Computed values

- BaYZn2Ge2 (P63/mmc): r2SCAN meta-GGA highest magnetic moment on any atom 0.10 μ_B, saturation magnetic polarisation Js 0.05 T, absolute spin polarisation at the Fermi level 24 %
- SrFe₂P₂ (I4/mmm): r2SCAN+rVV10 highest magnetic moment on any atom 2.40 μ_B, saturation magnetic polarisation Js 0.00 T, absolute spin polarisation at the Fermi level 0.00 %, energetic preference for ferromagnetism over the lowest-lying alternative ordering -153 meV per magnetic atom
- Rb2MnF5 (P4/mmm): r2SCAN meta-GGA highest magnetic moment on any atom 3.22 μ_B, saturation magnetic polarisation Js 0.00 T, energetic preference for ferromagnetism over the lowest-lying alternative ordering -59 meV per magnetic atom [measured: ordered moment 3.3 μB (for Mn, give or take 0.1, by neutron diffraction, on a powder)]
- Ta3Ir5 (Cmmm): r2SCAN+rVV10 highest magnetic moment on any atom 0.21 μ_B, saturation magnetic polarisation Js 0.00 T, absolute spin polarisation at the Fermi level 0.00 %, energetic preference for ferromagnetism over the lowest-lying alternative ordering -9 meV per magnetic atom
- 6H-perovskite Ba₃MgIr₂O₉: r2SCAN meta-GGA (remark: the magnetic order is undecided) highest magnetic moment on any atom 0.79 μ_B, saturation magnetic polarisation Js 0.23 T, absolute spin polarisation at the Fermi level 99 %
- Fe5Ni4 (I4/mmm): r2SCAN meta-GGA highest magnetic moment on any atom 3.00 μ_B, saturation magnetic polarisation Js 1.95 T, absolute spin polarisation at the Fermi level 34 %, energetic preference for ferromagnetism over the lowest-lying alternative ordering 103 meV per magnetic atom
- Pd(HF₂)F₄ (C2/m): r2SCAN meta-GGA highest magnetic moment on any atom 0.35 μ_B, saturation magnetic polarisation Js 0.00 T, energetic preference for ferromagnetism over the lowest-lying alternative ordering -5 meV per magnetic atom
- Cu₂MoO₅ (C2/m): r2SCAN meta-GGA highest magnetic moment on any atom 0.63 μ_B, saturation magnetic polarisation Js 0.00 T, energetic preference for ferromagnetism over the lowest-lying alternative ordering -13 meV per magnetic atom